Q: What does r2SCAN give for a (001)-oriented ordered Bi₂Se₀.₅S₂.₅ surface in C2/m, no. 12 (remark: on (001), next to Bi and S)?
A: The kinetic barrier to dissociation of surface-bound H₂ with the r2SCAN meta-GGA is 0.85 eV, the activation barrier E_a for dissociative adsorption of H₂(g) calculated with the r2SCAN functional is 0.791 eV, the r2SCAN energy of H₂ fragments coadsorbed on neighboring sites is 0.35 eV and the H₂ dissociation TS energy (r2SCAN) is 0.79 eV.

Q: What does PBEsol give for Y₆Pd₂Zn in Immm, no. 71?
A: The average volume per atom is 25.0 A^3/atom.

Task: estimate the r2SCAN result for Bi15ScNb16O64 in P1.
Answer: ρ 7.25 g/cm^3, formation energy ΔE_cp relative to the most competing phases 16 meV atom⁻¹ and cohesive energy E_c 5.72 eV/atom

Q: What does r2SCAN give for Ba₃Y₂O₆ in I4/mmm, no. 139?
A: The ρ is 5.54 g/cm^3, the formation energy ΔE_cp relative to the most competing phases is 48 meV atom⁻¹ and the cohesive energy E_c is 6.09 eV/atom.

Task: estimate the r2SCAN result for Sc₂W₃Si₄ in Pnma, no. 62.
Answer: ρ 8.98 g/cm^3, formation energy ΔE_cp relative to the most competing phases -66 meV atom⁻¹, cohesive energy E_c 6.23 eV/atom and electronic density of states at the Fermi level N(E_F) 0.30 per eV per atom

Q: What does PBE0 give for Ca₇Zr₈Sb(BO₃)₁₆ in P1̄, no. 2?
A: The average volume per atom is 11.5 A^3/atom.

Q: What does r2SCAN give for a (0001)-oriented Ti₅Al₂CN₂ surface in R3m, no. 160?
A: The surface formation energy is 2.26 J m⁻².

Task: estimate the HSE06 result for HoSbTe₃ in R3m, no. 160 (remark: 4f levels left out).
Answer: theoretical E_g^dir 1.10 eV and theoretical electronic band gap E_g with SOC included 0.59 eV

Q: What does r²SCANh give for SnO(SO₄) in C2/c, no. 15?
A: The formation energy is -1.52 eV/atom.

Task: estimate the r2SCAN result for K₂ZnSe₂ in Ibam, no. 72.
Answer: bulk modulus K 24 GPa

Q: What does r2SCAN give for a (010)-oriented Tc₄Fe₃Ga₂ surface in P1̄, no. 2?
A: The surface formation energy is 2.11 J m⁻².

Task: estimate the r2SCAN result for a (130)-oriented CaCo₃Si₂ surface in Imma, no. 74.
Answer: WF 3.78 eV

Task: estimate the RPBE result for the (110) surface of Nb5Te4 in I4/m.
Answer: E_ad of O using RPBE -0.446 eV

Q: What does r2SCAN give for the (0001) surface of Hf5Ge3 in P63/mcm (another cut)?
A: The surface formation energy is 1.90 J m⁻².

Task: estimate the r²SCAN+rVV10 result for BiNbO₄ in Pbcn, no. 60.
Answer: average volume per atom 14.0 A^3/atom
As measured, BiNbO4 (P-1) has a volume of 13.55 Å³/atom (diffraction).

Task: estimate the HSEsol result for Sr₈Ca₁₅TiSb₁₆ in Cm, no. 8.
Answer: average volume per atom 35.0 A^3/atom

Q: What does r²SCAN+rVV10 give for the (130) surface of AlSiCN in Pmc21?
A: The semilocal ionization energy is 4.62 eV and the semilocal electron affinity χ = E_vac − E_C is 2.39 eV.

Task: estimate the r2SCAN result for Sr₃HoRhO₆ in R3̄c, no. 167.
Answer: shear modulus 66 GPa and elastic modulus 168 GPa

Q: What does r²SCAN+rVV10 give for Cs₈Cu₁₆V₇WSe₃₂ in P1, no. 1?
A: The bulk modulus K is 23 GPa.

Q: What does r2SCAN give for Bi₁₂CoIn₃O₂₈ in C2, no. 5?
A: The bulk modulus K is 104 GPa.

Q: What does r²SCAN+rVV10 give for GaSbTe₂ in R3m, no. 160?
A: The formation energy is -0.07 eV/atom.

Q: What does the study of adsorption in HSE06 (starting from r²SCAN's structures) give for the (010) surface of ZnAlAsS in Pca21?
A: The sulfur adsorption energy calculated with the HSE06 hybrid functional is 1.31 eV.

Task: estimate the r²SCAN+rVV10 result for ordered Mg₀.₇₅Zn₀.₂₅S in P4̄3m, no. 215.
Answer: ρ 2.55 g/cm^3, formation energy ΔE_cp relative to the most competing phases 54 meV atom⁻¹ and cohesive energy E_c 3.89 eV/atom

Q: What does r2SCAN give for AgZn16Sn15As24N8 in P1 (remark: the magnetic order is undecided)?
A: The largest atomic magnetic moment is 0.17 Bohr magnetons, the μ_0M is 0.00 T and the lowest energy among non-FM spin configurations, referenced to FM is -3 meV per magnetic atom.